DFT results

Formula & Space group & Case & Method & Remark & Result & observed \\
\hline
magnesium selenide & P6$_{3}$mc, no. 186 & - & DFT (PBE) & - & heat of formation -1.3 eV/atom & MgSe (Fm-3m): formation enthalpy = -293 kJ/mol, or -1.52 eV/atom (powder, tabulated experimental enthalpy) \\
Ta2Nb2ZrMoN6 & P-6 & - & TPSS & - & near-Fermi-level density of states (DOS, window half-width ≈ 0.4 eV) 0.136 states/eV per atom & - \\
AsInNi$_{2}$O$_{6}$ & R3, no. 146 & - & DFT (PBEsol) & doubtful: the gap is so narrow that the bands may be inverted & electron effective mass 0.28 m_0 & - \\
HgZnSSe & R3m & +2% biaxial strain in the (0001) plane & CHGNet 0.3.0 (machine-learned potential) & without LO-TO splitting & highest optical phonon frequency at Γ 200 1/cm & - \\
Al$_{13}$Os$_{4}$ & C2/m, no. 12 & [001]–[010] shear strain: +1.2% & DFT (PBEsol) & - & average nearest-neighbor distance 2.543 Å; smallest first-neighbour distance of aluminum 2.466 Å; longest center-to-vertex distance in the Al coordination polyhedron 3.311 Å & - \\
C$_{2}$HfNb & Pmmm, no. 47 & - & PET-OMat-S (machine-learned potential) & - & energy relative to the ordered Pmmn structure 8.022 meV atom⁻¹ & - \\
AsNb$_{2}$P$_{3}$Ta$_{2}$ & C2, no. 5 & - & r2SCAN meta-GGA & doubtful & near-Fermi-level density of states (DOS, window half-width ≈ 0.2 eV) 0.092 states/eV per atom & - \\
Cs$_{2}$FeO$_{3}$Rb & P2$_{1}$3, no. 198 & - & PBE+U & - & calculated gap between occupied and unoccupied bands at the sampled k-points (may overestimate the band gap, reported as 0 below 0.1 eV) 1.35 eV & - \\
VMoN2 & P-6m2 & +1.5% uniaxial strain along [11-20] & DFT (PBE) & - & near-Fermi-level density of states (DOS, window half-width ≈ 0.2 eV) 0.502 states/eV per atom; Fermi-surface average of v$_{F}$ 3.998 10⁵ m/s; elastic strain energy 3.423 meV atom⁻¹; uniaxial normal stress (compression negative) 7.998 GPa & - \\
Co$_{3}$NiSi$_{8}$ & Pmmm, no. 47 & (001) biaxial strain, ε = +3% & DFT-LDA & - & calculated band gap 0.0 eV & - \\
CoNi$_{3}$Si$_{4}$ & R3, no. 146 & uniaxial strain ∥ [0001]: -1% & DFT-LDA & - & near-Fermi-level density of states (DOS, window half-width ≈ 0.2 eV) 0.260 states/eV per atom; elastic strain energy 0.752 meV atom⁻¹; uniaxial normal stress (compression negative) -2.430 GPa & - \\
niobium arsenide & I4$_{1}$md, no. 109 & - & DFT (PBE) & - & incompressibility 160 GPa & bulk modulus = 180 GPa (tetragonal, high-pressure XRD) \\